Computed values

At the PBEsol level, L12 Pd3Fe (uniaxial [110] strain of -1.6%) shows a density of 11.14 g/cm³, a mean distance to the nearest neighbour of 2.666 Å, a shortest distance from Pd to its first shell of neighbours of 2.666 Å, a longest distance from Pd to its first shell of neighbours of 2.712 Å and a mean transverse strain of 0.492 %. Experimentally, PtBaSi (P213) has a = 6.624 Å (single crystal, 293 K, single-crystal X-ray diffraction). At the r²SCAN level, PtBaSi (space group P2_13) shows a density of 8.045 g/cm³, a mean distance to the nearest neighbour of 2.633 Å, a lattice constant a of 6.677 Å and a mean distance from the Si site to its 3 nearest neighbours of 2.393 Å. According to r²SCAN, SnAgCs2Br5Cl (space group I4mm) has a density of 4.557 g/cm³, a mean distance to the nearest neighbour of 2.966 Å, a lattice constant a of 7.874 Å, a lattice constant c of 10.90 Å and a mean distance from the Sn site to its 6 nearest neighbours of 2.758 Å. At the PBEsol level, Fe7Ni2 (space group P-3m1) shows a density of 8.455 g/cm³, a mean distance to the nearest neighbour of 2.419 Å, a lattice constant a of 3.981 Å, a lattice constant c of 7.274 Å and a mean distance from the Ni site to its 8 nearest neighbours of 2.436 Å. According to PBEsol, NaRbGeF6 (space group P312) has a density of 3.140 g/cm³, a mean distance to the nearest neighbour of 1.983 Å, a lattice constant a of 5.632 Å, a lattice constant c of 5.680 Å and a mean distance from the Na site to its 6 nearest neighbours of 2.303 Å. At the r²SCAN level, Cr2KF7 (space group Cmmm) (remark: not the ground state) shows a density of 3.577 g/cm³, a mean distance to the nearest neighbour of 1.997 Å, a lattice constant a of 6.157 Å, a lattice constant b of 10.91 Å, a lattice constant c of 3.814 Å and a mean distance from the Cr site to its 7 nearest neighbours of 2.011 Å. At the HSE06+D3 level, GeI3 (space group R-3) shows a density of 4.035 g/cm³, a mean distance to the nearest neighbour of 2.500 Å, a lattice constant a of 7.424 Å, a lattice constant c of 23.45 Å and a mean distance from the I site to its first shell of neighbours of 2.512 Å. According to r²SCAN, Na2HgF6 (space group Fm-3m) has a density of 4.722 g/cm³, a mean distance to the nearest neighbour of 2.240 Å, a lattice constant a of 7.975 Å and a mean distance from the Na site to its 12 nearest neighbours of 2.821 Å.